According to PET-OMat-S (machine-learned potential), trigonal Al3PAs2 (P3m1, #156) has a mean atomic volume of 22.6 A^3/atom.
At the DFT (PBE) level, orthorhombic MoSnSe4 (Imma, #74) shows a mean atomic volume of 26.8 A^3/atom.
According to MEAM (force field), rock-salt NbC (-4.5% biaxial strain in the (111) plane) has a mean atomic volume of 11.2 A^3/atom. In experiments on unstrained NbC (Fm-3m), the volume is 11.16 Å³/atom (diffraction).
At the DFT (PBEsol) level, MgPt (P213) shows a mean atomic volume of 15.9 A^3/atom.
According to CHGNet 0.3.0 (machine-learned potential), trigonal HfTi3AlN3 (P-3m1, #164) (+1% uniaxial strain along [0001]) has a mean atomic volume of 12.1 A^3/atom.
At the MACE-MPA-0 (machine-learned potential) level, tetragonal PbCaRu2O6 (I-42m, #121) shows a mean atomic volume of 12.3 A^3/atom.
According to PET-OMat-S (machine-learned potential), trigonal Tl2LiInCl6 (P-3m1, #164) (+2% uniaxial strain along [0001]) has a mean atomic volume of 29.3 A^3/atom.
At the PET-OMAD-S (machine-learned potential) level, rhombohedral Cs4HgCdTe2 (R-3m, #166) (+1% biaxial strain in the (0001) plane) shows a mean atomic volume of 43.1 A^3/atom.
At the DFT (PBEsol) level, monoclinic Ga5AlP3As3 (Cm, #8) (-1% uniaxial strain along [100]) shows a mean atomic volume of 21.3 A^3/atom.
At the PET-OMAD-S (machine-learned potential) level, tetragonal Nb2SiC (P4/mmm, #123) shows a mean atomic volume of 13.8 A^3/atom.
At the DFT-LDA level, trigonal ZrSSe (P3m1, #156) shows a mean atomic volume of 22.5 A^3/atom.
At the PBE+D3(BJ) level, tetragonal Ca2CdSnCl8 (P4mm, #99) (at 1.5 GPa) shows a mean atomic volume of 25.9 A^3/atom.
According to PET-OMat-S+D3(BJ) (machine-learned potential), tetragonal HfZrO4 (P-4m2, #115) (+2% uniaxial strain along [110]) has a mean atomic volume of 11.3 A^3/atom.
According to PET-OMat-S (machine-learned potential), CsCl-type TiOs has a mean atomic volume of 14.8 A^3/atom. In the lab, TiOs (Pm-3m) shows a volume of 14.61 Å³/atom (diffraction).
At the optB88-vdW level, tetragonal YNbCu2Si4 (P4mm, #99) shows a mean atomic volume of 16.3 A^3/atom.
At the PET-MAD-S 1.6 (machine-learned potential) level, trigonal SnMgSeTe (P3m1, #156) shows a mean atomic volume of 33.8 A^3/atom.
At the PET-OMat-S (machine-learned potential) level, orthorhombic Sn5GeSi4 (Imm2, #44) (-2% biaxial strain in the (001) plane) shows a mean atomic volume of 27.6 A^3/atom.
At the SevenNet-l3i5+D3(BJ) (machine-learned potential) level, rhombohedral Pb2HfZrO6 (R3m, #160) (+1.2% biaxial strain in the (11-20) plane) shows a mean atomic volume of 14.9 A^3/atom.
At the GFN1-xTB (tight binding) level, rhombohedral GeSi3C (R3m, #160) shows a mean atomic volume of 18.3 A^3/atom.
According to DFT (PBEsol), orthorhombic CaCdMn2Bi4 (Pmm2, #25) has a mean atomic volume of 25.4 A^3/atom.
At the DFT-LDA level, BaSrNb2O6 (P4/mmm) shows a mean atomic volume of 13.0 A^3/atom.
According to DFT (r2SCAN), Pb3Sn2ZnS6 (P4mm) (at 0.5 GPa) has a mean atomic volume of 24.7 A^3/atom.
At the DFT (PBE) level, orthorhombic ZnPtO3 (Cmcm, #63) (at 6 GPa) shows a mean atomic volume of 10.3 A^3/atom.
At the DFT (PBEsol) level, AgNi4In (P-6m2) shows a mean atomic volume of 13.0 A^3/atom.
According to DFT (PBE), orthorhombic Ba2TiSnO6 (Pmm2, #25) (+2% biaxial strain in the (001) plane) has a mean atomic volume of 14.3 A^3/atom.
At the DFT (PBEsol) level, Mg2SnTiO6 (P4/mmm) (at 3 GPa) shows a mean atomic volume of 11.7 A^3/atom.
According to DFT (PBEsol), rutile GeO2 (P4_2/mnm, #136) has a mean atomic volume of 9.4 A^3/atom. In experiments on it, the volume is 9.22 Å³/atom (diffraction).
At the DFT-LDA level, trigonal ZrS2 (P-3m1, #164) shows a mean atomic volume of 21.1 A^3/atom.
At the DFT (PBEsol) level, orthorhombic Mg3Hg3Zn2Se8 (Cmm2, #35) shows a mean atomic volume of 26.1 A^3/atom.
According to PET-OMat-S (machine-learned potential), Fe5Co2PdNi2 (P4/mmm) (at 2 GPa) has a mean atomic volume of 11.8 A^3/atom.
At the DFT-LDA level, orthorhombic SiSe2 (Ibam, #72) (remark: doubtful: it relaxed to a cell whose proportions differ from the given one's by over 8%) shows a mean atomic volume of 25.8 A^3/atom. Experimentally, it has a volume of 28.25 Å³/atom (diffraction).
According to SevenNet-l3i5 (machine-learned potential), tetragonal Sr2PbNbO6 (P4/mmm, #123) has a mean atomic volume of 15.2 A^3/atom.